Computed values

hybrid DFT (HSE06) run on TeO2 in P212121, No. 19 finished: calculated E_g^dir = 4.41 eV, calculated band gap with SOC = 4.13 eV; vs experimental value: TeO2 (alpha-TeO2 (paratellurite), P41212): smallest direct gap = 3.79 eV (powder, diffuse reflectance spectroscopy); TeO2 (α, P41212): optical gap = 3.75 eV
the Wannier-Mott model (on r²SCAN's masses and permittivity) run on KSnSiH in P3m1, No. 156 finished: a_exc (Wannier-Mott) = 54.3 Å, excitonic binding energy E_B from the Mott–Wannier model = 0.016 eV
a learned potential, harmonic, on a structure that the potential relaxed and DFT didn't run on KNaAl2B2O7 in P1, No. 1 finished: lowest zone-center optical phonon frequency (MLIP, imaginary shown as negative) = 46 cm⁻¹, maximum phonon frequency at Γ from a machine-learned interatomic potential (no NAC) = 1329 cm⁻¹, lowest cell-doubling zone-boundary phonon frequency (MLIP, imaginary modes shown as negative) = -28 cm⁻¹, MLIP minimum phonon frequency ω_min (negative if imaginary, otherwise 0) = -28 cm⁻¹, highest phonon frequency from a machine-learned interatomic potential = 1445 cm⁻¹
r²SCAN+rVV10 run on Ba3HfSiSe7 in P63, temperature: 300 finished: lattice thermal conductivity along [001] at 300 K obtained by solving the BTE with r2SCAN force constants = 1.48 W/m-K